[DFT-PBEsol] Na2NiFeF7 (space group Imma) (remark: not the ground state): maximum spin magnetic moment on a single atom = 4.013 μB; vs experiment: ordered moment = 4.93 μB (for Fe, 4.2 K, neutron powder diffraction)
[DFT-PBEsol] clinopyroxene MnGeO3, (001) facet, t_film = 7.7 Å (remark: not the ground state): maximum spin magnetic moment on a single atom = 4.254 μB
[HISS] BaOsF6 (space group R-3), (11-20) facet, t_film = 11.2 Å: maximum spin magnetic moment on a single atom = 1.267 μB
[HSE12s] delafossite SmCuO2: maximum spin magnetic moment on a single atom = 5.002 μB
[RS-DDH] cubic AlP, Mo atom occupying an Al lattice site, 1/27 substitution: maximum spin magnetic moment on a single atom = 0.802 μB
[r²SCAN+D3(BJ)-ATM] BaVRuO6 (space group P312), (11-20) facet, t_film = 10.2 Å (remark: not the ground state): maximum spin magnetic moment on a single atom = 1.189 μB
[DFT-PBEsol] LiH2AsOF6 (space group Imma), neutral vacancy on the F sublattice (site 1 of 2), 44 atoms/cell (remark: doubtful: differences from other cells or methods may come from unequal k-meshes, smearings or other settings): maximum spin magnetic moment on a single atom = 0.171 μB
[MGGAC] Ba2LaRuO6 (space group R-3) (remark: not the ground state): maximum spin magnetic moment on a single atom = 2.246 μB; vs experiment: Ba2LaRuO6 (P-1): ordered moment = 1.96 μB (powder, for Ru, neutron diffraction)
[DFT-HSE06] Y2MnAsO8 (space group I-4m2), (100) surface, 7.1 Å film: maximum spin magnetic moment on a single atom = 1.601 μB
[DFT-HSE06] rhombohedral Y2Fe17N3 (space group R-3m): maximum spin magnetic moment on a single atom = 3.234 μB
[DFT-HSE06] YMnC2 (space group P63/mmc), (11-20) facet, t_film = 5.0 Å (remark: doubtful: the result may have an error that comes from the set-up or the analysis): maximum spin magnetic moment on a single atom = 2.944 μB
[DFT-PBEsol] IrF4 (space group Fdd2), (010) facet, t_film = 14.3 Å: maximum spin magnetic moment on a single atom = 1.323 μB
[SCAN+rVV10] Tl2ReCl6 (space group Fm-3m) (remark: not the ground state): maximum spin magnetic moment on a single atom = 2.385 μB
[DFT-HSE06] fergusonite YNbO4 (space group C2/c), Mo substituting for Y, 1 in 4 (remark: doubtful: differences from other cells or methods may come from unequal k-meshes, smearings or other settings): maximum spin magnetic moment on a single atom = 2.528 μB
[r²SCAN+rVV10] Cu2NiSnO4 (space group P2/m): maximum spin magnetic moment on a single atom = 1.658 μB
[DFT-r2SCAN] TiVO4 (space group P21/m), (010) surface, 5.5 Å film: maximum spin magnetic moment on a single atom = 0.866 μB